Simulation summary

crystal  symmetry  case  method  remark  result  experiment
Rh₆SnPb  C2/m, No. 12  Cmmm ordering  AM05  -  density of states within about 0.4 eV of the Fermi level 1.133 states/eV per atom  -
Pb4CdS3Se2  I4/mmm  +2.4% uniaxial strain along [001], other dimensions held  HSE06 hybrid DFT  -  mean distance to the nearest neighbour 2.746 Å; shortest distance from Se to its first shell of neighbours 2.689 Å; longest distance from Se to its first shell of neighbours 3.496 Å  -
Ti2Ru8Zn3InGa2  I4/mmm  -  PET-OMat-S (machine-learned potential)  without LO-TO splitting  highest zone-center phonon 252 cm⁻¹  -
ordered Cd₀.₁₂₅Hg₀.₃₇₅Zn₀.₅S  P3m1, No. 156  -  SevenNet-0 (machine-learned potential)  -  lowest optical phonon at the zone centre (negative if imaginary) 17.63 cm⁻¹  -
Fe₇InCN  P4₂/mmc, No. 131  -  MACE-MPA-0 (machine-learned potential)  -  formation energy 0.05 eV per atom  -
LiCa₂AgCl₆  R3, No. 146  pressure: 2 GPa  r2SCAN meta-GGA  -  electron effective mass 0.53 electron masses  -
antiperovskite Sr₃GeO  Pnma, No. 62  uniaxially strained by -2.4% along [010]  DFT (PBEsol)  -  energy relative to the unstrained cell 4.204 meV/atom; uniaxial stress, positive in tension -2.240 GPa  -
Os₄FeGa₅  P4/mmm, No. 123  (110)-plane biaxial strain: -1.6%  r2SCAN-L  -  density of states within about 0.2 eV of the Fermi level 0.766 states/eV per atom; spin polarisation near the Fermi level -17.05 %; largest spin moment on one atom 1.643 μB  -
MnRuBr₆  C2/m, No. 12  lattice fixed to that of CuRuBr₆  r2SCAN+rVV10  -  density of states within about 0.2 eV of the Fermi level 0.404 states/eV per atom; spin polarisation near the Fermi level -13.61 %; largest spin moment on one atom 4.375 μB  -
NbPt  P2/m, No. 10  -  DFT-LDA  -  density of states within about 0.2 eV of the Fermi level 0.587 states/eV per atom  -
Fe₂Co₂Pd₃  R3m, No. 160  -  MACE-MPA-0 (machine-learned potential)  -  shear modulus (Hill average) 60.48 GPa; Young's modulus (Hill average) 160.1 GPa; elastic constant C11 241.0 GPa; elastic constant C12 103.5 GPa; elastic constant C13 97.17 GPa; elastic constant C33 286.4 GPa  -
Co2Ni2AlSn  Pmc21  on the lattice of Co2Ni2SnSi  DFT (PBEsol)  -  mean distance to the nearest neighbour 2.420 Å; mean distance from the Al site to its 10 nearest neighbours 2.497 Å  -
Ni₂AuAl  F4̄3m, No. 216  -  DFT (PBEsol)  -  volume 12.8 Å³ per atom  -
HfAl₂Ga₆  P6/mmm, No. 191  -  SevenNet-0 (machine-learned potential)  -  formation energy -0.09 eV per atom  -
V2SSe3  Pmn21  on the lattice of Sn2SSe3  r2SCAN+rVV10  -  magnetic moment 0.40 μB per atom  -
CaOsFeP2  I-4m2  -  TM  -  formation energy -0.71 eV per atom  -
Ti3Nb3Pb2  R32  -  revTPSS  -  calculated band gap 0.00 eV  -
Rb4CuAu3O8  Cm  -  OFR2  -  calculated smallest direct gap 0.824 eV  -
V₃WSi₂C₆  P3m1, No. 156  33% unlike-species pairs, P3m1 ordering  rMS-RPBEl  doubtful: the average over energy may be far from the value at the Fermi level itself, and can even change the other way  density of states within about 0.4 eV of the Fermi level 0.435 states/eV per atom  -
TiNb₄  I4/m, No. 87  lattice fixed to that of TiMo₄  DFT (PBEsol)  -  density of states within about 0.2 eV of the Fermi level 1.423 states/eV per atom  -
Ti₃Sn  Pm3̄m, No. 221  (110)-plane biaxial strain: +2.4%  HSE06 hybrid DFT  -  volume 18.4 Å³ per atom  -
ordered Pb₂SnSe₂.₅Te₀.₅  P3m1, No. 156  -  DFT (PBEsol)  -  elastic constant C44 47.32 GPa; Poisson's ratio (Hill average) 0.257; longitudinal speed of sound in a polycrystal 3.429 km/s; transverse speed of sound in a polycrystal 1.961 km/s; elastic Debye temperature 212.5 K  -
scandia (Sc₂O₃)  R3̄c, No. 167  -  DFT-LDA  -  volume 11.2 Å³ per atom  Sc2O3 (Ia-3): volume = 11.80 Å³/atom (diffraction)
In2ZnN  Cmcm  -  r2SCAN meta-GGA  -  volume 16.9 Å³ per atom  -
AgLi2IrH6  P-3m1  -  SevenNet-0 (machine-learned potential)  -  bulk modulus 30 GPa  -
SnGeC4  Cm  -  r2SCAN meta-GGA  -  density 5.508 g/cm³; mean distance to the nearest neighbour 1.700 Å; lattice constant a 9.180 Å; lattice constant b 2.756 Å; lattice constant c 5.973 Å; β of the conventional cell 107.2 °  -
CdMg₅SSe₅  P3m1, No. 156  -  DFT (PBEsol)  -  lowest optical phonon at the zone centre (negative if imaginary) 28.12 cm⁻¹  -
C10H16N2Se2  P-1  at 1 GPa  PET-OMAD-S+D3(BJ) (machine-learned potential)  -  volume 9.0 Å³ per atom  -
C₄H₁₀Br₂CuN₁₀  P1̄, No. 2  -  HSE06+D3(BJ)  -  calculated band gap 3.02 eV  -
In₄NAs₃  P3m1, No. 156  -  AM05  -  density of states within about 0.2 eV of the Fermi level 0.096 states/eV per atom  -
Sn₂Te  P6₃/mmc, No. 194  -  PET-OMat-S (machine-learned potential)  -  shear modulus (Hill average) 11.42 GPa; Young's modulus (Hill average) 31.29 GPa; elastic constant C11 45.25 GPa; elastic constant C12 36.71 GPa; elastic constant C13 33.80 GPa; elastic constant C33 63.10 GPa  -
beta-lithium orthotantalate  -  uniaxially strained by -1% along [001]  HSE06 hybrid DFT  -  volume 9.3 Å³ per atom  unstrained Li3TaO4 (C2/c): volume = 9.39 Å³/atom (diffraction)